First-principles data

Task: estimate the r2SCAN result for Co2V2O7 [P2_1/c].
Answer: volume 11.5 Å³ per atom
Experiment gives it a volume of 11.71 Å³/atom (diffraction).